{"compound": "Mn2CoS2O4", "space_group": "Cm", "system": "[010] axis strained by +1.6%, remaining dimensions unchanged", "method": "HISS", "remark": "doubtful: the k-mesh, or the interpolation on it, may be too coarse", "net magnetic moment μ [μ_B/atom]": 0.70}
{"compound": "Pd2Pt6Zr", "space_group": "Imm2", "method": "r2SCAN", "electronic density of states near the Fermi level (within about 0.2 eV) [states/eV per atom]": 0.852}
{"compound": "lithium palladium vanadium oxide LiPd2VO4", "space_group": "P4/nmm", "method": "r2SCAN", "maximum local spin moment [μ_B]": 1.850}
{"compound": "TiVPtS6", "space_group": "Cm", "system": "-1% biaxial strain in the (010) plane", "method": "r2SCAN+D3(BJ)", "net magnetic moment μ [μ_B/atom]": 0.11}
{"compound": "YCrGa5", "space_group": "P4/mmm", "system": "spins alternating (110) planes", "method": "PBEsol", "ρ [g cm⁻³]": 6.576, "average distance from each atom to its closest neighbor [angstrom]": 2.641}
{"compound": "Sc-Pd compound ScPd", "space_group": "Cmmm", "method": "r2SCAN", "mean atomic volume [Å3/atom]": 17.9, "expt.": "ScPd (Pm-3m): volume = 17.69 Å³/atom (diffraction)"}
{"compound": "Ru4Pd4Ni", "space_group": "I4/mmm", "system": "+3% uniaxial strain along [001], other dimensions held", "method": "r2SCAN", "electronic density of states near the Fermi level (within about 0.2 eV) [states/eV per atom]": 1.496, "energy relative to the unstrained structure [meV per atom]": 13.49, "σ (uniaxial, tension positive) [GPa]": 10.21}
{"compound": "platinum lead hydride PtPbH6", "space_group": "R-3m", "method": "vdW-DF-cx", "conduction-band effective mass [m0]": 0.36}
{"compound": "InAlGe2O7", "space_group": "C2/m", "method": "PBEsol", "calculated electronic band gap [eV]": 2.30}
{"compound": "ordered ZnSn0.5Si0.5As2", "space_group": "I-4", "method": "SCAN0", "calculated electronic band gap [eV]": 2.26}
{"compound": "Mn-Fe-Ni compound Mn3FeNi2", "space_group": "P4/mmm", "method": "LDA", "electronic density of states near the Fermi level (within about 0.2 eV) [states/eV per atom]": 1.156, "spin polarisation near the Fermi level [%]": 7.18, "maximum local spin moment [μ_B]": 3.166, "magnetocrystalline anisotropy energy (positive for an easy axis) [meV per atom]": -0.021, "K_u [MJ/m³]": -0.299, "μ_orb of the most magnetic element [μ_B]": 0.028}
{"compound": "Ca2PdRh3Ge2P2", "space_group": "C2", "method": "r2SCAN", "electronic density of states near the Fermi level (within about 0.2 eV) [states/eV per atom]": 0.518}
{"compound": "GaSe", "space_group": "I4/mmm", "method": "LDA", "ΔH_f [eV per atom]": -0.42, "expt.": "GaSe (phase not stated): formation enthalpy = -161.2 kJ/mol"}
{"compound": "MoRuCo2", "space_group": "I4/mmm", "method": "SevenNet-0 (machine-learned potential)", "remark": "doubtful: it relaxed to a cell whose proportions differ from the given one's by over 8%", "incompressibility [GPa]": 277}
{"compound": "Hf-Mn-Ni compound HfMn2Ni9", "space_group": "P4/mmm", "system": "-1.5% uniaxial strain parallel to [100]", "method": "r2SCAN", "cell length c [angstrom]": 10.82, "ρ [g cm⁻³]": 9.704, "average distance from each atom to its closest neighbor [angstrom]": 2.501, "minimum distance from Hf to its nearest neighbors [angstrom]": 2.542, "first-shell Hf bond distance (max.) [angstrom]": 2.630, "average transverse strain [%]": 0.554}
{"compound": "C5H4N2O2", "space_group": "P21/m", "system": "at 2 GPa", "method": "DD-r2SCANH", "calculated electronic band gap [eV]": 5.90}
{"compound": "Ba-Sn compound BaSn", "space_group": "P4/mmm", "method": "LDA", "remark": "doubtful: it includes the strain energy of another functional's geometry", "ΔE relative to P63/mmc [meV per atom]": -108.5}
{"compound": "MnTiF6", "space_group": "P-1", "system": "-2% biaxial strain in the (010) plane", "method": "r2SCAN", "mean atomic volume [Å3/atom]": 13.1}
{"compound": "Sc3AsS3", "space_group": "P21/m", "method": "r2SCAN", "calculated electronic band gap [eV]": 0.00}
{"compound": "SnPb3STe3", "space_group": "P3m1", "method": "mBEEF", "mean atomic volume [Å3/atom]": 40.7}
{"compound": "PF3", "space_group": "Ama2", "system": "at 8 GPa", "method": "evGW0@PBEsol", "calculated min. direct gap [eV]": 9.795}
{"compound": "barium titanium tin oxide Ba2TiSnO6", "space_group": "P4/mmm", "method": "rigid-ion Morse (force field)", "isotropic shear modulus μ (Hill approximation) [GPa]": 91.55, "modulus of elasticity (Hill average) [GPa]": 230.1, "C11 [GPa]": 246.7, "C12 [GPa]": 109.7, "C13 [GPa]": 113.5, "C33 [GPa]": 253.3}
{"compound": "Ti-Nb-W-Al compound TiNbW2Al12", "space_group": "Pmmm", "system": "[100] axis strained by +1.5%, remaining dimensions unchanged", "method": "r2SCAN", "calculated electronic band gap [eV]": 0.00}
{"compound": "lead strontium tantalum oxide Pb3SrTa2O9", "space_group": "P-3m1", "method": "M06-2X", "calculated min. direct gap [eV]": 6.930}
{"compound": "Cr-Ir compound Cr2Ir", "space_group": "Cmcm", "system": "+1.5% biaxial strain parallel to (001)", "method": "r2SCAN", "mean atomic volume [Å3/atom]": 12.7}
{"compound": "C28F14S2", "space_group": "P-1", "method": "rVV10", "remark": "doubtful", "m_h* (harmonic average over directions) [m0]": 8.876}
{"compound": "niobium arsenide NbAs", "space_group": "I41md", "system": "in the NbP lattice", "method": "r2SCAN", "isotropic shear modulus μ (Hill approximation) [GPa]": 113.1, "modulus of elasticity (Hill average) [GPa]": 295.9, "C11 [GPa]": 402.8, "C12 [GPa]": 229.4, "C13 [GPa]": 191.7, "C33 [GPa]": 315.5}
{"compound": "Mg3TeSe2", "space_group": "Immm", "system": "-1% biaxial strain parallel to (010)", "method": "RS-DDH", "calculated min. direct gap [eV]": 1.680}
{"compound": "Fe-Ir-Cu compound FeIr6Cu", "space_group": "P4/mmm", "system": "in the FePt6Cu lattice", "method": "PBEsol", "electronic density of states near the Fermi level (within about 0.2 eV) [states/eV per atom]": 1.380, "spin polarisation near the Fermi level [%]": 17.70, "maximum local spin moment [μ_B]": 2.571, "μ_orb of the most magnetic element [μ_B]": 0.122}
{"compound": "YIrP", "space_group": "P-6m2", "method": "PBEsol", "lowest ω_opt(Γ) (< 0 if imaginary) [1/cm]": 116.5}
{"compound": "C13H6Cl2N3O2", "space_group": "P21/c", "system": "-4.5% biaxial strain parallel to (001)", "method": "rVV10", "mean atomic volume [Å3/atom]": 11.2, "expt.": "unstrained C13H6Cl2N3O2 (P21/c): volume = 12.42 Å³/atom (293 K, diffraction)"}
{"compound": "scandium indium aluminum nitride Sc2In3Al2N7", "space_group": "I4mm", "method": "LDA", "remark": "doubtful: it includes the strain energy of another functional's geometry", "ΔH_f [eV per atom]": -1.20}